DFT results

PBEsol predicts that ScGa2AlSe6 (R3) has a volume of 21.7 Å^3/atom. PBE gives β-Li3Sb (remark: without LO-TO splitting) an ω_max(Γ) of 333 cm-1. r²SCAN gives SnZn2O3 (P3m1) a volume of 13.7 Å^3/atom. PBEsol predicts that Na2SnO2 (P2_12_12_1) has a ΔEf of -1.44 eV atom⁻¹. AM05 predicts that ordered Cd0.5Zn0.5S (P3m1) has a lowest ω_opt(Γ) (< 0 if imaginary) of 59.38 cm-1. r²SCAN predicts that cubic CsPbBr3 ([111] axis strained uniaxially by -0.8%) has a volume of 41.9 Å^3/atom. In the lab, unstrained CsPbBr3 (Pm-3m) shows a volume of 40.45 Å³/atom (diffraction). WC gives PdS2 (Pa-3) (with the lattice vectors of PdSe2) a near-Fermi-level density of states (DOS, window half-width ≈ 0.4 eV) of 0.616 states/eV per atom. r²SCAN gives Ti3Mo (Fm-3m) (remark: doubtful) a volume of 16.6 Å^3/atom. PBEsol predicts that Zr2TaNb2N5 (R3m) has a near-Fermi-level density of states (DOS, window half-width ≈ 0.2 eV) of 0.415 states/eV per atom. PBEsol predicts that HfSiO4 (P2) has a mean distance d_avg of the 4 nearest atoms from the Hf site of 1.948 Å. PBEsol predicts that Cd2InSbO2 (I4/mmm) has a volume of 18.4 Å^3/atom. PET-OMat-S (machine-learned potential) gives CrCuTe2 (P4/mmm) a ΔEf of 0.02 eV atom⁻¹.